| Compound | Theory | Calculated band gap Eg [eV] | experimental value |
|---|---|---|---|
| bcc W | WC | 0.00 | band gap 0 eV (a metal, no gap) |
| zinc-blende ZnSe | DD-PBE0 | 2.30 | band gap 2.7 eV (bulk) |